Calculated properties

compound	space group	system	functional	remark	result	experimental value
Ca$_2$InO(OH)$_3$	No. 11	-	r2SCAN	-	formation enthalpy -1.93 eV/atom	-
KCaCrO4F	Pna21	-	r2SCAN	-	formation enthalpy -2.63 eV/atom	-
LuZn$_3$Hf$_3$F$_{21}$	No. 36	-	PBE0	-	average volume per atom 16.7 A^3/atom	-
BaCa$_2$Te$_3$	No. 164	-	evGW0 from r2SCAN	-	E$_g$^dir (evGW₀) 3.97 eV	-
AgCl	P63/mmc	-	r2SCAN	-	electronic dielectric constant 3.73; lowest optical phonon frequency at Γ 32 cm-1; wavenumber of the highest vibrational mode at the Brillouin zone center with TO–LO splitting 195 cm-1; mean wavenumber of the polar vibrational modes 93 cm-1	AgCl (Fm-3m): electronic permittivity 3.92 (298 K)
Ba3HgAl2O5Te	P213	-	r2SCAN	-	bulk modulus B 75 GPa	-
(114) AgCdAuGeTe4 surface	I-4, no. 82	-	r2SCAN	-	γ$_{surf}$ 0.32 J m⁻²	-
silver indium telluride	No. 122	-	r2SCAN+rVV10	-	average volume per atom 33.4 A^3/atom	volume 33.02 Å³/atom (diffraction)
NaMo$_3$N$_4$	No. 160	-	linear response in r2SCAN	-	electron-phonon coupling constant λ (r2SCAN) 0.53	-
Al$_2$Ge$_2$S$_7$	No. 31	-	HSE06	-	calculated E$_g$^dir 3.56 eV	-
trifluoramine oxide	No. 14	-	the Bethe-Salpeter equation for an X-ray absorption spectrum (on r2SCAN's bands)	-	F K-edge XANES first-peak cross section (BSE) 4.46 Mb	-
Ni5ZnAl3Ge	R3m	-	r2SCAN	-	rigidity modulus 64 GPa; Young's modulus 171 GPa	-
CaGa$_2$Al$_2$As$_4$	No. 164	-	r2SCAN	-	formation enthalpy -0.68 eV/atom	-
Cu$_5$NiGa$_2$S$_8$	No. 111	-	r2SCAN	-	rigidity modulus 32 GPa; Young's modulus 85 GPa	-
(0001) scandium oxysulfide surface	No. 194	-	r2SCAN	-	γ$_{surf}$ 0.98 J m⁻²	-
La2BiO2	I4/mmm	(103) surface	r2SCAN	-	γ$_{surf}$ 0.72 J m⁻²	-
Ag3CuZnBeSi2Se7S	P1	donors: 10, acceptors: 10, bias: 0.3	Kwant, on bands from HSE06 with spin-orbit coupling	-	tunneling current density at 0.3 V reverse bias 3.1 log₁₀ of A/cm²; zero-bias tunnelling resistance-area product R$_{0A}$ -2.9 log₁₀ of Ω cm²; J$_{peak}$ (forward tunnelling) 1.4 log₁₀ of A/cm²	-
MnSi$_6$C$_5$N$_2$	No. 119	-	r2SCAN	-	largest atomic magnetic moment 3.66 Bohr magnetons; J$_s$ 0.00 T; energy of the lowest non-ferromagnetic order relative to the ferromagnetic state -483.5 meV per magnetic atom	-
PdGeO4	P2/m	temperature: 300	r2SCAN	-	lattice thermal conductivity along the most conductive direction at 300 K (BTE, r2SCAN) 46.72 W/(m K); κ$_L$ (avg., isotopically pure, 300 K, r2SCAN-BTE) 35.46 W/(m K); four-phonon contribution to the total scattering rate of heat-carrying phonons at 300 K (BTE, r2SCAN) 7.9 %; r2SCAN BTE mean free path Λ$_{50}$ at 50% thermal conductivity accumulation at 300 K 59.1 nm; κ$_L$ along a at 300 K (BTE, r2SCAN) 25.81 W/(m K); κ$_L$ along b at 300 K (r2SCAN, phonon BTE) 46.72 W/(m K)	-
SrThRu$_8$P$_{24}$	No. 200	-	r2SCAN	-	average volume per atom 15.5 A^3/atom	-
HgCd$_2$ZnSb$_4$	No. 4	temperature: 300	r2SCAN	-	κ$_L$,c(300 K) from DFT (r2SCAN) + phonon BTE 0.34 W/(m K)	-
BaHf(BO$_3$)$_2$	No. 148	-	r2SCAN0	without LO-TO splitting	highest phonon wavenumber at q = 0 (without LO–TO splitting) 1302 cm-1	-
ZnHfN$_2$	No. 156	temperature: 300	HSE06	-	BTE-calculated κ$_{latt}$ in the direction of easiest heat flow at 300 K (DFT-HSE06) 10.64 W/(m K); directionally averaged lattice thermal conductivity κ$_L$ of the isotopically pure crystal at 300 K from the HSE06 phonon BTE 10.16 W/(m K); relative weight of the four-phonon channel in the scattering of phonons that carry heat, from HSE06-based Boltzmann transport at 300 K 8.4 %; phonon mean free path at 50% cumulative lattice thermal conductivity at 300 K (BTE, HSE06) 40.2 nm; κ$_L$ along a at 300 K (HSE06, BTE) 10.64 W/(m K); bb component of the lattice thermal conductivity tensor at 300 K (BTE with HSE06 force constants) 10.64 W/(m K)	-
(201) Ag$_2$GaNbO$_2$(AsO$_4$)$_2$ surface	No. 33	-	r2SCAN+rVV10	may be polar	γ$_{surf}$ 0.96 J m⁻²	-